Computed values

When ordered Cd0.5Zn0.5S (Pmc2_1, No. 26) is calculated with DD-RSH-CAM with spin-orbit coupling, the theoretical excess of the smallest direct bandgap over the fundamental bandgap at the DD-RSH-CAM level is 0.00 eV. When K2NiF4-type Ba2RuO4 (I4/mmm, No. 139) is calculated with r2SCAN, the crystallographic density Dx is 6.82 g/cm³, the formation energy with respect to competing phases is -18 meV/atom, the E_coh is 5.40 eV/atom and the DOS at EF is 0.28 per eV per atom. When BaCaAsH (P-6m2) is calculated with G0W0 from r2SCAN, the theoretical smallest vertical QP gap minus fundamental QP gap (G₀W₀ without e–h interaction) is 0.00 eV. When BaFe2OS2 (Pmmn, No. 59) is calculated with PBE, the formation energy from the elements is -1.25 eV/atom. We ran HSE06 on strontium sulfate (Cmcm, No. 63) and found that its formation energy from the elements is -2.32 eV/atom. Experimentally, SrSO4 (Pnma) has a formation enthalpy of -1444.7 kJ/mol (298 K). When Al2O2ClF (Pmmn, No. 59) is calculated with r2SCAN+rVV10, the rigidity modulus is 49 GPa and the Young's modulus E is 118 GPa. When double perovskite barium indium tantalate is calculated with r2SCAN+rVV10, the net magnetic moment μ is 0.00 μB per atom. We ran r2SCAN+U on iron oxychloride (Pmm2, No. 25) and found that its V/N is 18.9 Å^3/atom. In experiments on FeOCl (Pmmn), the volume is 16.47 Å³/atom (diffraction).